Calculated properties

DFT-PBE run on Al2As2GaSb (space group I-4m2) finished: volume = 25.8 Å³/atom
DFT-PBEsol run on AlGaO3 (space group R3c) finished: volume = 9.1 Å³/atom
SevenNet-0+D3(BJ) (machine-learned potential) run on ordered Mg0.5Cd0.5GeAs2 (space group I-4) finished: volume = 24.9 Å³/atom
DFT (r2SCAN) run on AlSb (space group F-43m) finished: volume = 29.6 Å³/atom [experiment: volume 28.86 Å³/atom (diffraction)]